Simulation summary

In experiments on Si3N4 (cubic spinel, Fd-3m), the band gap is 4.8 eV (powder, soft X-ray absorption and emission spectroscopy). Within B3LYP, beta-Si3N4 (P6_3/m, no. 176) (initialized in the P63/m phase) is found to have a theoretical band gap of 6.36 eV.
ordered PbHf0.5Ti0.5O3 (I4/m, no. 87) ((001) in-plane biaxial strain of -1.6%) was studied in HSE06, where its theoretical band gap equals 3.33 eV.
Within PBEsol, Ba2 Cu1 O6 Tl2 (I4/mmm, no. 139) ((100) in-plane biaxial strain of +1.5%) is found to have a theoretical band gap of 0.00 eV.
SnIn2S2Te2 (I-4m2) was studied in LDA, where its theoretical band gap equals 0.00 eV.
RuCo2NiSi8 (Pmmm) (+1.5% biaxial strain in the (001) plane) was studied in SCAN, where its theoretical band gap equals 0.00 eV.
ordered Ba0.5Ca0.5HfO3 (Pmm2, no. 25) was studied in WC, where its theoretical band gap equals 3.55 eV.
In experiments on unstrained Ge1 O2 (rutile, P42/mnm), the band gap is 4.6 eV (single crystal, spectroscopic ellipsometry). Ge1 O2 (C2/c, no. 15) ((001) in-plane biaxial strain of +0.5%) was studied in HSE06@PBE, where its theoretical band gap equals 5.47 eV.
W2SeTe3 (P3m1) was studied in HSE06, where its theoretical band gap equals 1.06 eV.
Br2 Cd1 Cs1 I1 (P4/mmm, no. 123) was studied in r2SCAN, where its theoretical band gap equals 0.86 eV.
HfCoNiSi2 (I-4m2) (+3.6% biaxial strain in the (110) plane) was studied in PBEsol, where its theoretical band gap equals 0.00 eV.
Within HSE06@PBE, GaAlN2 (P3m1) (+2% biaxial strain in the (0001) plane, other dimensions held) is found to have a theoretical band gap of 3.31 eV.
Experiment gives MnCo2Si (Fm-3m) a band gap of 0 eV (full-Heusler, metallic, no gap). Within r2SCAN, Heusler MnCo2Si (Fm-3m, no. 225) is found to have a theoretical band gap of 0.00 eV.
Br4 Cl2 La1 Sc1 (Pm, no. 6) (uniaxial [001] strain of +1.5%) was studied in r2SCAN, where its theoretical band gap equals 2.77 eV.
cubic AlV2O4 (starting space group Imma) was studied in r2SCAN (remark: not the ground state), where its theoretical band gap equals 0.00 eV.
ordered CsZnCl1.5Br1.5 (P-6m2, no. 187) ((10-10) in-plane biaxial strain of -1.2%) was studied in PBE, where its theoretical band gap equals 3.51 eV.
As measured, ZrN (Fm-3m) at ambient pressure has a band gap of 0 eV (a metal, no gap). Within optB88-vdW, rocksalt ZrN (Fm-3m, no. 225) (pressurized to 10 GPa) is found to have a theoretical band gap of 0.00 eV.